{"compound": "Sr₂Fe₂OS₂Cl₂", "space_group": "I4/mmm, No. 139", "system": "+1% uniaxial strain along [001]", "method": "r2SCAN+SOC", "net magnetic moment [μB per atom]": 0.89}
{"compound": "KNa₂Sb", "space_group": "Fm3̄m, No. 225", "method": "DFT (PBEsol)", "lattice constant a [Å]": 7.674, "density [g/cm³]": 3.040, "mean distance to the nearest neighbour [Å]": 3.323, "experiment": "a = 7.724 Å (X-ray diffraction)"}